DFT results

compound	space group	system	functional	remark	magnetic moment [μB/atom]	experiment
MoReS2Se2	P-6m2	-	PBE+D3(BJ)	-	0.1	-
Mn$_2$Cu$_5$O$_6$	P$\bar{3}$1m, trigonal	-	r2SCAN	-	0.5	-
HfTi$_2$VO$_8$	P2, monoclinic	-	r2SCAN	-	0.1	-
CoBr$_2$ (cobalt bromide)	-	2D sheet, isotropic in-plane strain of +3%	PBE	-	1.0	-
MnFePt$_6$	P4/mmm, tetragonal	-	WC	-	1.1	-
Ba$_2$RuTaO$_6$	Fm$\bar{3}$m, cubic	uniaxial [001] strain of +3%	PBEsol	-	0.1	-
VZr$_3$SSe$_7$	P3m1, trigonal	constrained to the HfZr$_3$SSe$_7$ lattice	PBE+D3(BJ)	-	0.1	-
Ir$_3$Co	Cmmm, orthorhombic	(001) plane strained biaxially by +2.25%, remaining dimensions unchanged	PBE	-	0.0	-
Mn$_2$FeGe	Ama2, orthorhombic	uniaxial [001] strain of -4.5%	PBE	-	1.2	-
Co$_5$Ni$_2$SiGe$_3$	P$\bar{6}$m2, hexagonal	at 6 gigapascals	PBE	-	0.2	-
CrTiCN	Cm	at 4.5 GPa	revPBE	-	0.0	-
cubic SrVO3	Pm-3m	-0.5% biaxial strain in the (111) plane	PBEsol	-	0.0	-
Sm2TiAlO6	R-3	-	LAK	-	1.1	-
Co$_2$Cu$_2$Al	I4/mmm, tetragonal	-	PBE	-	0.3	-
cubic CaVO$_3$	Pm$\bar{3}$m, cubic	-	PBEsol	doubtful	0.0	-
GdRh3B	Pm-3m	-	LDA	-	1.4	saturation moment per atom 1.374 μB (cubic perovskite, ceramic, 2 K, isothermal magnetisation)
MnPt$_3$	P4/mmm, tetragonal	-	PBEsol	not the ground state	0.0	MnPt3 (Pm-3m): saturation moment per atom 1.01 μB
CoAg	P3m1	-	r2SCAN	-	0.9	-
VNbSe$_4$	P$\bar{6}$m2, hexagonal	-	vdW-DF-cx	-	0.1	-
rhombohedral dichromium triselenide	-	(0001) plane strained biaxially by +2.4%, remaining dimensions unchanged	PBE	-	1.2	-
CoCu	R$\bar{3}$m, rhombohedral	-	PBE	-	0.8	-
VO$_2$ (vanadium dioxide)	P4$_2$/mnm, tetragonal	constrained to the SnO$_2$ lattice	PBEsol	-	0.3	-
Li$_2$Mn$_3$BiO$_8$	R$\bar{3}$m, rhombohedral	-	PBE+U	-	0.0	-
LiDy$_4$FeCd$_2$	R$\bar{3}$m, rhombohedral	-	PBEsol	-	2.6	-
Gd$_2$TiN$_3$	Immm, orthorhombic	biaxially strained by -1% in the (100) plane	PBEsol	-	2.3	-
Na$_2$Cr$_6$O$_{13}$	C2/m, monoclinic	-	r2SCAN	-	0.6	-
half-Heusler CoMnSb	F$\bar{4}$3m, cubic	-	r2SCAN	doubtful	1.0	saturation moment per atom 1.4 μB (C1b)
Cs$_3$Fe$_2$F$_9$	P6$_3$/mmc, hexagonal	-	PBE+U	-	0.7	-
Rb$_2$Cr$_2$Ni$_2$O$_7$	P$\bar{3}$1m, trigonal	-	PBE+U	-	0.0	-
Ba4MnNiO6	Cc	-	r2SCAN	-	0.2	-
LiMnSb2	P4/nmm	on the lattice of MgMnSb2	PBEsol	-	0.0	-
ZrTaCoSi$_2$	I$\bar{4}$m2, tetragonal	(001) plane strained biaxially by -3%, remaining dimensions unchanged	PBE	-	0.3	-